CHGNet 0.3.0 (machine-learned potential) gives Sr3MoO6 (P21/c) (+2% biaxial strain in the (100) plane) a volume of 15 Å³/atom.

MACE-MPA-0 (machine-learned potential) predicts that the Ti-Ir-Zn compound Ti2Ir2Zn (P4/mbm) has a volume of 16 Å³/atom.

optB88-vdW predicts that B1 Ga1 N2 (R3m) has a volume of 9 Å³/atom.

SevenNet-0 (machine-learned potential) predicts that GeO2 (germanium dioxide) (C2/m) has a volume of 22 Å³/atom. In the lab, GeO2 (P42/mnm) shows a volume of 9.21 Å³/atom (diffraction).

SG4 predicts that CdInSbTe (R3m) has a volume of 34 Å³/atom.

DFT (PBEsol) predicts that the ruthenium cobalt nickel silicide RuCo2Ni2Si10 (R3m) has a volume of 13 Å³/atom.

OFR2 predicts that Mn3Si (trimanganese silicide) (Pm-3n) (remark: doubtful) has a volume of 11 Å³/atom. When Mn3Si (Fm-3m) is measured, the volume is 11.67 Å³/atom (diffraction).

OFR2 gives AgCuSnTe3 (P21/m) a volume of 26 Å³/atom.

PET-OMat-S (machine-learned potential) predicts that the Ni-Cu-Al compound Ni3CuAl4 (Pmmm) has a volume of 12 Å³/atom.

r2SCAN meta-GGA gives TiNiGeSi (Pmn21) a volume of 14 Å³/atom.

GFN1-xTB (tight binding) predicts that Al5 As3 In1 P3 (P3m1) (ε_[11-20] = -1.5%, uniaxial) has a volume of 22 Å³/atom.

optPBE-vdW predicts that the lanthanum telluride La3Te4 (R-3m) has a volume of 39 Å³/atom. In the lab, La3Te4 (I-43d) shows a volume of 31.88 Å³/atom (diffraction).

HSE12 predicts that the manganese hafnium antimonide MnHfSb2 (P-3m1) has a volume of 24 Å³/atom.

SevenNet-0 (machine-learned potential) predicts that the strontium silver sulfide SrAg2S2 (I4_1/amd) (ε_[100] = +0.75%, uniaxial) has a volume of 25 Å³/atom.

DFT (PBEsol) predicts that Fe4Ga5Si3 (C2) has a volume of 15 Å³/atom.

rev-vdW-DF2 gives SeO3 (selenium trioxide) (Cmcm) (external pressure of 4 GPa) a volume of 16 Å³/atom. Measurements on SeO3 (P-421c) at ambient pressure find a volume of 15.32 Å³/atom (diffraction).

r2SCAN meta-GGA gives the calcium cobalt antimonide CaCoSb2 (P4/nmm) (external pressure of 2 GPa) (remark: doubtful) a volume of 23 Å³/atom.

MACE-MPA-0 (machine-learned potential) predicts that the Ru-Zn-Cd compound RuZn4Cd2 (I4/mmm) has a volume of 17 Å³/atom.

SevenNet-l3i5 (machine-learned potential) gives 4H-zinc selenide (P6_3mc) (initial space group P63mc, form 2) a volume of 24 Å³/atom. As measured, ZnSe (F-43m) has a volume of 22.76 Å³/atom (diffraction).

r²SCAN+D3(BJ) gives C6H14Te5 (C2) (external pressure of 3 GPa) a volume of 12 Å³/atom.

MACE-MPA-0 (machine-learned potential) predicts that SiO2 (silica) (Cc) has a volume of 16 Å³/atom. When SiO2 (Cc) is measured, the volume is 14.65 Å³/atom (diffraction).

r2SCAN meta-GGA predicts that the Ti-Ni-Cu compound TiNi5Cu2 (I4/mmm) (ε_biax = -1.6% in the (001) plane) has a volume of 11 Å³/atom.

MACE-MPA-0 (machine-learned potential) gives the Fe-Co-Ni compound FeCo3Ni3 (P6_3/m) (ε_biax = -2.4% in the (0001) plane) a volume of 11 Å³/atom.

MACE-MPA-0 (machine-learned potential) predicts that AsTe (Fm-3m) has a volume of 26 Å³/atom.

PET-OMAD-S+D3(BJ) (machine-learned potential) predicts that C9H5N (P-1) has a volume of 10 Å³/atom. As measured, it has a volume of 11.28 Å³/atom (120 K, diffraction).

DFT (PBEsol) predicts that Co5Si (Cmmm) (no spin) has a volume of 10 Å³/atom.

DFT (PBEsol) gives Ge7Si (P-4m2) a volume of 23 Å³/atom.

r2SCAN meta-GGA predicts that In2 Mg1 O6 Si1 (R-3) has a volume of 10 Å³/atom.

DFT (PBEsol) predicts that the sodium tin arsenide NaSnAs (P6_3mc) has a volume of 27 Å³/atom.

DFT (PBEsol) predicts that Al2 Ca3 S5 Se1 (R3) has a volume of 25 Å³/atom.

PET-OMat-S (machine-learned potential) predicts that C1 P2 Si1 (Pmn2_1) has a volume of 15 Å³/atom.

r2SCAN meta-GGA gives the lanthanum titanium oxide La4Ti3O12 (R-3) a volume of 12 Å³/atom. In the lab, it shows a volume of 12.33 Å³/atom (diffraction).